Simulation summary

Al1 Ge1 Ni1 (space group F-43m), uniaxially strained by +2.4% along [110], zero transverse strain by HSE06 → density of states within about 0.2 eV of the Fermi level 0.275 states/eV per atom, mean Fermi velocity 10.95 10⁵ m/s, energy relative to the unstrained cell 5.035 meV/atom, uniaxial stress, positive in tension 4.797 GPa
ordered Sn0.2Si0.8C (space group Imm2) by HSE06 → energy of formation -0.03 eV/atom
S1 Sn4 Sr2 Te5 (space group C2/m) by AM05 → energy of formation -0.74 eV/atom
As1 I1 Te1 (space group P3m1) by rVV10 → lowest optical phonon at the zone centre (negative if imaginary) 64.05 cm⁻¹, mean lattice thermal conductivity at 300 K 2.803 W/(m K), lattice thermal conductivity across the c axis at 300 K 3.711 W/(m K), mean lattice thermal conductivity at 300 K with a single isotope of each element 2.815 W/(m K)
B1 Cl1 (space group P42/nmc), under an applied pressure of 1.5 GPa by DD-RSH-CAM → calculated band gap 5.56 eV
Ge1 Hf1 O8 Pb2 (space group Pmmm) by PBEsol → lowest optical phonon at the zone centre (negative if imaginary) 50.24 cm⁻¹
niobium digermanide (NbGe2) (space group I4/mmm), lattice parameters set to VGe2 values by r2SCAN (remark: without LO-TO splitting) → top optical phonon 258 cm-1
Ga1 Ir1 V6 (space group Pm-3) by HISS → calculated band gap 0.00 eV
h-boron nitride, under biaxial strain of -2.4% in the (0001) plane by r²SCAN+rVV10 → calculated band gap 4.86 eV; vs experimental value: unstrained BN (hexagonal, P63/mmc): band gap 5.9 eV
Mo1 O4 Ta1 (space group P-421m) by LDA (remark: doubtful: it includes the strain energy of another functional's geometry) → energy of formation -2.66 eV/atom
CaVO3 (space group Cmcm) by PBEsol → lowest optical phonon at the zone centre (negative if imaginary) 58.20 cm⁻¹
S3 Se3 Sn2 Zr1 (space group P3m1) by r²SCAN+D3(BJ) → density 5.026 g/cm³, mean distance to the nearest neighbour 2.630 Å, lattice constant a 3.730 Å, lattice constant c 18.15 Å, mean distance from the Sn site to its 6 nearest neighbours 2.613 Å
Ag1 Au1 In1 Y1 (space group F-43m) by r2SCAN → lattice constant a 6.943 Å, density 10.09 g/cm³, mean distance to the nearest neighbour 3.006 Å
Cu2GeSTe2 (space group Imm2), +3% uniaxial strain along [001] by r2SCAN → density of states within about 0.2 eV of the Fermi level 0.259 states/eV per atom, energy relative to the unstrained cell 2.431 meV/atom, uniaxial stress, positive in tension 1.144 GPa
BaPbBO3Br (space group P3), +1.2% biaxial strain in the (0001) plane by GLLB-SC → calculated band gap 6.91 eV
Au1 Ga1 Se2 (space group P42/m) by PBEsol+D3 → volume 26.8 Å³/atom
Ru7Pd (space group Im-3m) by HSEsol (remark: doubtful: the cell is unstable against strain in DFT) → elastic constant C11 87.06 GPa, elastic constant C12 452.0 GPa, elastic constant C44 209.4 GPa
La1 Pt1 Te1 (space group P-6m2) by HSE06 → elastic constant C13 57.06 GPa, elastic constant C33 105.4 GPa, elastic constant C44 47.95 GPa, Poisson's ratio (Hill average) 0.294, longitudinal speed of sound in a polycrystal 3.898 km/s, transverse speed of sound in a polycrystal 2.106 km/s
NaBO2 (space group I-42d) by r2SCAN → density 3.239 g/cm³, mean distance to the nearest neighbour 1.686 Å, lattice constant a 4.604 Å, lattice constant c 6.367 Å, mean distance from the Na site to its 4 nearest neighbours 2.269 Å; vs experimental value: NaBO2 (R-3c): density 2464 kg/m³ (298 K)
1T-platinum ditelluride by PBEsol → density of states within about 0.2 eV of the Fermi level 0.417 states/eV per atom, mean Fermi velocity 5.803 10⁵ m/s
FeNi4 (space group I4/m) by PBEsol → longitudinal speed of sound in a polycrystal 6.297 km/s, transverse speed of sound in a polycrystal 3.376 km/s, elastic Debye temperature 511.8 K
Al1 As4 Ca3 Ga1 (space group C2) by LDA (remark: doubtful: it includes the strain energy of another functional's geometry) → energy of formation -0.93 eV/atom
ordered InP0.6Sb0.4 (space group I-4m2) by PET-OMat-S (machine-learned potential) → shear modulus (Hill average) 24.03 GPa, Young's modulus (Hill average) 61.65 GPa, elastic constant C11 83.67 GPa, elastic constant C12 21.49 GPa, elastic constant C13 37.26 GPa, elastic constant C33 66.59 GPa
black phosphorus (space group Cmce), uniaxial [100] strain of -1.5% by LDA → volume 17.7 Å³/atom; vs experimental value: unstrained P (Cmce): volume 19.03 Å³/atom (293 K, diffraction)
Al1 F1 Se1 (space group C2/m) by AFQMC → cohesive energy 4.464 eV/atom
Br4 Cl2 In1 Li2 Rb1 (space group P-1) by PBEsol → static permittivity 7.2
Ag1 Mg1 Sr2 (space group Amm2) by HSE06 → lowest optical phonon at the zone centre (negative if imaginary) 67.31 cm⁻¹
Cd1 Mg2 S6 Zn3 (space group P3m1) by MACE-MPA-0 (machine-learned potential) → volume 17.7 Å³/atom
Ag1 Cu1 Sn1 Zr1 (space group F-43m) by PBEsol → volume 17.8 Å³/atom
scheelite-type barium molybdate by DD-RSH-CAM → calculated band gap 7.46 eV; vs experimental value: optical gap 4.5 eV (scheelite, powder, ball-milled 5 h at 500 rpm, crystallite size 24 nm, UV-Vis absorption)
Be2 Ca1 P2 (space group P-3m1) by PBEsol → elastic constant C33 175.9 GPa, elastic constant C44 50.96 GPa, Poisson's ratio (Hill average) 0.209, longitudinal speed of sound in a polycrystal 8.110 km/s, transverse speed of sound in a polycrystal 4.917 km/s, elastic Debye temperature 647.4 K
ordered Sn0.125Ge0.25Si0.625 (space group Pmm2), under biaxial strain of -2.4% in the (100) plane by LDA (remark: without LO-TO splitting) → top optical phonon 488 cm-1